Simulation summary

orthorhombic Al$_{3}$ScN$_{4}$ in Amm2 was studied in GGA-PBEsol (remark: without LO-TO splitting), where its highest Γ-point phonon frequency equals 719 cm^-1.
tetragonal Ir$_{2}$TaTi$_{5}$ in P$\bar{4}$m2 was studied in GGA-PBEsol, where its formation energy equals -0.58 eV per atom.
Within r²SCAN, tetragonal NbHfAs in P4/nmm is found to have a formation energy of -0.80 eV per atom.
Sr3CaMg2 in P4/mmm (on the lattice of Ba3CaMg2) was studied in GGA-PBEsol, where its room-temperature resistivity equals 30.8 μΩ cm.
cubic IrSrKH$_{6}$ in F$\bar{4}$3m was studied in LDA, where its formation energy equals -0.78 eV per atom.
Within evGW0@PBEsol, rhombohedral Mg$_{2}$HgBeS$_{4}$ in R3m is found to have a computed direct gap E$_{g}$,dir of 2.352 eV.
Within r²SCAN, orthorhombic Cu$_{2}$SiSe$_{3}$ in Cmc2$_{1}$ is found to have a hole conductivity effective mass (directional harmonic mean) of 0.660 m_e.
tetragonal AuPtAl$_{2}$Ba in I4mm was studied in HSE06, where its formation energy equals -0.81 eV per atom.
orthorhombic CoFeMn$_{2}$Ba$_{2}$P$_{4}$ in C222 (pressurized to 3 GPa) was studied in r2SCAN+SOC, where its density of states within about 0.2 eV of the Fermi energy equals 0.654 states/eV per atom.
Mg2TeSe in P4/nmm (2 + 2 superlattice) was studied in GGA-PBEsol, where its average volume per atom equals 23.1 Å3/atom.
orthorhombic Hg$_{3}$S$_{2}$Se in Immm was studied in LDA, where its density of states within about 0.2 eV of the Fermi energy equals 0.446 states/eV per atom.
Ba2RuSnO6 in P4/mmm was studied in GGA-PBEsol (remark: doubtful), where its spin polarization around the Fermi energy equals 6.28 % and its largest local magnetic moment (spin contribution) equals 0.204 μ_B.
hexagonal InHfTaC in P$\bar{6}$m2 was studied in GGA-PBEsol, where its bulk modulus B$_{0}$ equals 168 GPa.
orthorhombic Al$_{4}$YZn in Immm was studied in GGA-PBEsol, where its lowest zone-centre optic mode frequency (negative when imaginary) equals 46.07 cm^-1, its λ equals 0.450 and its 300 K electron mean free path equals 8.174 nm.
Within HSEsol, Ti3NbCu2 in P4/mmm (on the lattice of Ti3NbPd2) (remark: doubtful: the cell isn't fully relaxed) is found to have a net spin moment of 0.48 Bohr magnetons per atom.
Within LDA, CsGaSe2 in C2/c is found to have a formation energy of -0.97 eV per atom.
CdMg3O4 in R-3m was studied in HSE06, where its electron effective mass m* equals 0.39 m_e.
Nb3SeO8 in C2/m was studied in HSE06+D3(BJ), where its computed band gap E$_{g}$ equals 0.00 eV.
Within r2SCAN+D3(BJ), monoclinic VCu$_{2}$TeS$_{3}$ in Cm (-0.75% biaxial strain parallel to (001)) (remark: without LO-TO splitting) is found to have a highest Γ-point phonon frequency of 477 cm^-1.
Within WC, zinc-blende SnGe (pressurized to 2 GPa) is found to have a density of states within about 0.2 eV of the Fermi energy of 0.034 states/eV per atom.
Na2ThBrCl5 in Cm was studied in PET-OMat-S+D3(BJ) (machine-learned potential), where its average volume per atom equals 29.1 Å3/atom.
Within SOGGA, Ti2N in R-3m is found to have an average volume per atom of 12.1 Å3/atom. Measurements on Ti2N (I41/amd) find a volume of 12.58 Å³/atom (diffraction).
GaAlAsBi in Pmc21 was studied in GGA-PBEsol (remark: without LO-TO splitting), where its highest Γ-point phonon frequency equals 343 cm^-1.
hexagonal strontium monotelluride in P6$_{3}$/mmc (+2.4% strain along [11$\bar{2}$0], no Poisson relaxation) was studied in r²SCAN, where its strain energy equals 3.595 meV/atom and its uniaxial normal stress (compression negative) equals 1.299 GPa.